Computed values

Al2KF7 (P4/mbm) by r2SCAN meta-GGA -> volume 12.3 Å³ per atom
InLiCs (I-42m) by HSE06 hybrid DFT -> calculated band gap 0.72 eV
Ni2P2O7 (C2/m) by r2SCAN+U -> volume 10.5 Å³ per atom; vs experiment: Ni2P2O7 (P21/c): volume 10.71 Å³/atom (diffraction)
CuLaS2 (P2_1/c) by DD-r2SCANH with spin-orbit coupling -> calculated band gap 2.28 eV
ordered AlOBr0.5Cl0.5 (Pm) by r2SCAN+rVV10 -> magnetic moment 0.00 μB per atom
CsLiMg2Bi2 (P4/nmm) by HSEsol -> volume 31.2 Å³ per atom
Ca4AuHg3 (P4/mmm) by r2SCAN meta-GGA -> density 7.74 g/cm³, energy above competing phases 15 meV/atom, cohesive energy 2.29 eV/atom, states at Fermi level 0.55 per eV per atom
NiLaF7 (P-1) by r2SCAN meta-GGA -> formation energy -2.93 eV per atom